Calculated properties

rhombohedral Cs3Au3Sb2 (cesium gold antimonide) (R-3m) / HSE06 hybrid DFT / mean atomic volume 38.6 Å^3/atom
monoclinic RhSbAs (P21/c) / r2SCAN meta-GGA / formation enthalpy -0.56 eV atom⁻¹
orthorhombic ReFeP (rhenium iron phosphide) (Pnma) / r2SCAN meta-GGA / net spin moment 0.00 μB per atom
fluorite neptunium(IV) oxide / r2SCAN meta-GGA / maximum local moment m_max 2.69 μB / saturation magnetisation μ_0M_s 0.87 T / energy advantage of parallel spin alignment over the best alternative arrangement 11.9 meV per magnetic atom
monoclinic Ba3Sn2O9H4 (C2) / r²SCAN+rVV10 / calculated density 6.09 g/cm^3 / formation energy ΔEcp relative to the most competing phases 70 meV per atom / cohesive energy 4.79 eV atom⁻¹
rhombohedral FeO (ferrous oxide) (R-3m) / r²SCANh / formation enthalpy -1.44 eV atom⁻¹ [experiment: FeO (wustite, Fm-3m): formation enthalpy -1.4098 eV/atom (298 K)]
fluorite-type Sn2Pt / r2SCAN meta-GGA / formation enthalpy -0.44 eV atom⁻¹
orthorhombic GaOCl (gallium oxychloride) (Cmcm) / r²SCAN+rVV10 / mean atomic volume 16.8 Å^3/atom
monoclinic Ti2CaN2Cl4 (C2/m) / G0W0 with the Bethe-Salpeter equation (from r²SCAN) / G0W0-BSE energy of the first direct exciton 2.84 eV / calculated binding energy of the exciton associated with the optical gap 0.97 eV
rhombohedral Cr-Be-Ga compound Cr2Be3Ga (R-3m) / r2SCAN meta-GGA / mean atomic volume 10.9 Å^3/atom
monoclinic sodium hexafluoroferrate(III) / DFT (PBE) / net spin moment 0.00 μB per atom
tetragonal GaAgSiS4 (I-4) / HSEsol / formation enthalpy -0.68 eV atom⁻¹
trigonal SnLuSbO6 (P312) / r2SCAN meta-GGA / net spin moment 0.00 μB per atom
monoclinic Mn4NF5 (C2) / r²SCAN+U / formation enthalpy -2.17 eV atom⁻¹
triclinic Ca4Fe4O11 (calcium iron oxide) (P1) / r2SCAN meta-GGA / calculated band gap Eg 0.00 eV
rhombohedral RaNiI6 (radium nickel iodide) (R-3m) / r²SCAN+rVV10 / mean atomic volume 36.6 Å^3/atom
tetragonal ZnCu2GeTe4 (I-42m) / HSEsol / calculated minimum direct energy gap 0.59 eV / calculated density 6.07 g/cm^3 / formation energy ΔEcp relative to the most competing phases -5 meV per atom [experiment: density 6.067 g/cm³ (stannite, 300 K, X-ray)]
tetragonal VH2 (vanadium dihydride) (I4/mmm) / r2SCAN meta-GGA / mean atomic volume 6.6 Å^3/atom [experiment: VH2 (Fm-3m): volume 6.49 Å³/atom (diffraction)]
shandite-type Tl2Ni3S2 / DFT (PBEsol) / calculated density 9.28 g/cm^3 / total density of states (TDOS) at EF 0.59 per eV per atom
monoclinic KVMoF6 (potassium vanadium molybdenum fluoride) (Cm) / r²SCAN+U / mean atomic volume 15.5 Å^3/atom
cubic Zr-Fe-Rh compound ZrFeRh2 (Fm-3m) / r2SCAN meta-GGA / calculated density 9.50 g/cm^3 / cohesive energy 5.81 eV atom⁻¹ / total density of states (TDOS) at EF 1.012 per eV per atom
trigonal Au-Cd-Sn compound Au3Cd3Sn7 (P3m1) / r2SCAN meta-GGA / formation enthalpy -0.09 eV atom⁻¹
monoclinic K2AgAuCl6 (potassium silver gold chloride) (C2/m) / G0W0@r²SCAN, before the exciton / calculated QP gap Eg (G₀W₀, no e–h interaction) 0.97 eV
rhombohedral Fe(OH)3 (iron(III) hydroxide) (R3c) / r²SCAN+rVV10 / formation enthalpy -1.27 eV atom⁻¹ [experiment: Fe(OH)3 (phase not stated): formation enthalpy -823 kJ/mol (298.15 K)]
K2OsCOBr5 (Pnma) / r²SCAN+rVV10 / net spin moment 0.00 μB per atom
Heusler LiPd2Ge (Fm-3m) / DFT (PBE) / calculated density 8.64 g/cm^3 / cohesive energy 3.79 eV atom⁻¹ / total density of states (TDOS) at EF 0.46 per eV per atom
orthorhombic ordered Cs0.5Na0.5Cu3S2 (Cmcm) / r2SCAN meta-GGA / calculated density 5.12 g/cm^3
monoclinic Cr2VO5 (chromium vanadium oxide) (Cc), transition: Curie / PBE force theorem / θCW (magnetic force theorem) 163 K
YZrAl3C4 (P63mc) / r2SCAN meta-GGA / calculated density 4.51 g/cm^3 / formation energy ΔEcp relative to the most competing phases 45 meV per atom / cohesive energy 6.19 eV atom⁻¹ / total density of states (TDOS) at EF 0.095 per eV per atom
orthorhombic Eu-Ni-In compound EuNiIn2 (Cmcm) / r2SCAN meta-GGA / bulk elastic modulus 60 GPa
rhombohedral PbSe (lead(II) selenide) (R-3) / DFT (PBE) / net spin moment 0.00 μB per atom
triclinic CuMoF6 (copper molybdenum fluoride) (P-1) / r²SCAN+U / calculated minimum direct energy gap 0.99 eV